First-principles data

Compound & Symmetry & Case & Method & Remark & Result & experiment \\
\hline
CdHg$_{2}$ZnTe$_{4}$ & P3m1 & - & r2SCAN0 & - & mean atomic volume 33.1 Å³/atom & - \\
MgCd$_{2}$HgTe$_{4}$ & P-42m & - & LDA & - & maximum zone-centre vibrational frequency of the computational cell 261.5 1/cm; ΔE$_{mix}$ vs. P-43m MgCd$_{3}$Te$_{4}$ and P-43m MgHg$_{3}$Te$_{4}$ 1.706 meV per atom & - \\
alpha-cristobalite SiO2 & P41212 & +1% biaxial strain in the (100) plane & r2SCAN & - & ΔE vs. the undeformed cell -0.001 meV per atom; mean biaxial stress (tension positive) 0.412 GPa & - \\
Ba4ZnIn & P4/mmm & - & PET-MAD-S 1.6 (machine-learned potential) & - & C44 8.68 GPa; VRH Poisson's ratio 0.235; polycrystalline longitudinal sound velocity 2.417 km s⁻¹; shear sound speed (polycrystalline) 1.423 km s⁻¹; Debye temperature from elastic wave velocities 131.8 K & - \\
CdGe$_{3}$C$_{2}$ & P3m1 & external pressure of 5 GPa & HSE06 & - & lowest zone-center optical phonon frequency (negative if imaginary) 60.13 1/cm & - \\
NaGaGeO$_{4}$ & I-4 & - & LDA & doubtful & hole conductivity effective mass (directional harmonic mean) 2.598 mₑ & - \\
MgCd4S5 & R3m & -3.6% biaxial strain in the (11-20) plane, other dimensions held & HSE06 & without LO-TO splitting & maximum zone-center phonon frequency (no LO-TO splitting) 405 1/cm & - \\
tetragonal SiS2 & I-42d & +2.25% uniaxial strain along [110] & r2SCAN & - & length of lattice vector a 5.615 Å; unit-cell parameter c 8.581 Å; ρ$_{calc}$ 2.264 g/cm3; mean nearest-neighbour distance 2.136 Å; shortest Si–neighbor distance in the first coordination shell 2.136 Å; maximum first-shell bond length around silicon 2.138 Å & unstrained SiS2 (I-42d): a = 5.42, c = 8.718 Å (diffraction); unstrained SiS2 (orthorhombic, Ibam): density 2.04 g/cm³ \\
WSeCl$_{4}$ & P-1 & - & LDA & - & theoretical E$_{g}$^dir 1.310 eV & - \\
AsSeCl & P21/m & - & r2SCAN & - & average electron effective mass 0.57 mₑ & - \\
AsCl$_{2}$Br & P1 & external pressure of 2 GPa & PET-OMat-S+D3(BJ) (machine-learned potential) & - & mean atomic volume 26.3 Å³/atom & - \\
Hf3ZrCN3 & P4/mmm & - & HSE06 & - & mean atomic volume 11.9 Å³/atom & - \\
V$_{6}$PtSi & Pm-3 & - & PET-OMAD-S (machine-learned potential) & - & G$_{VRH}$ 95.97 GPa; E$_{Hill}$ 248.9 GPa; C11 359.0 GPa; C12 126.4 GPa; C44 84.39 GPa; VRH Poisson's ratio 0.297 & - \\
FePd & I4$_{1}$/amd & (001) biaxial strain, ε = +1% & PBEsol & - & magnetization M 1.63 Bohr magnetons per atom & unstrained FePd (disordered fcc, Fm-3m): saturation moment per atom 1.5 μB (298 K, atomically disordered) \\
NaCd2GaSe4 & I-4 & - & PET-OMat-S (machine-learned potential) & - & C44 15.43 GPa; VRH Poisson's ratio 0.347; polycrystalline longitudinal sound velocity 3.485 km s⁻¹; shear sound speed (polycrystalline) 1.685 km s⁻¹; Debye temperature from elastic wave velocities 183.6 K & - \\
Ba$_{2}$SiO$_{4}$ & Fddd & in the Sr$_{2}$SiO$_{4}$ lattice & DD-r2SCANH & - & theoretical E$_{g}$^dir 7.604 eV & - \\
V$_{2}$Fe & Cmcm & in the Ti$_{2}$Fe lattice & PBEsol & without LO-TO splitting & maximum zone-center phonon frequency (no LO-TO splitting) 260 1/cm & - \\
Ga$_{5}$AlPN$_{5}$ & P3m1 & - & HSE06 & - & theoretical band gap E$_{g}$ 0.00 eV & - \\
CaMg$_{2}$Sb$_{2}$O$_{8}$ & P-3 & - & PBEsol & - & E$_{form}$ -1.97 eV per atom & - \\
LaCaNi$_{4}$In$_{2}$ & P-6m2 & - & PBEsol & - & electrical resistivity at 300 K 20.6 μΩ·cm & - \\
Cd$_{2}$Zn$_{4}$SeS$_{5}$ & P1 & - & Stillinger-Weber (force field) & - & shear sound speed (polycrystalline) 2.676 km s⁻¹; Debye temperature from elastic wave velocities 317.9 K & - \\
VPt & P4/mmm & +4.5% biaxial strain in the (100) plane, other dimensions held & OFR2 & - & electronic density of states near the Fermi level (within about 0.2 eV) 0.799 states/eV per atom; mean carrier speed at the Fermi energy 4.099 10⁵ m/s; ΔE vs. the undeformed cell 101.8 meV per atom; mean biaxial stress (tension positive) 23.67 GPa & - \\
Hg$_{2}$SeTe & Pmm2 & - & ωB97X & doubtful: the run may have ended in a false, metastable or unconverged electronic or spin state & theoretical band gap E$_{g}$ 1.45 eV & - \\
V & Im-3m & +1.5% strain along the [111] axis, no transverse cell relaxation & PBEsol & - & ab-plane electron-phonon resistivity at 300 K 26.00 μΩ·cm; e-ph resistivity at 300 K (I ∥ c) 25.75 μΩ·cm; electron-phonon coupling constant λ 1.682; electron MFP at 300 K 1.512 nm & unstrained V (Im-3m): resistivity 19.9 μΩ cm (295 K, ideal, residual resistivity subtracted), electron–phonon coupling constant 0.6 (empirical, from tunnelling, Tc and specific heat); unstrained V (bcc, Im-3m): resistivity 20 μΩ cm (298 K) \\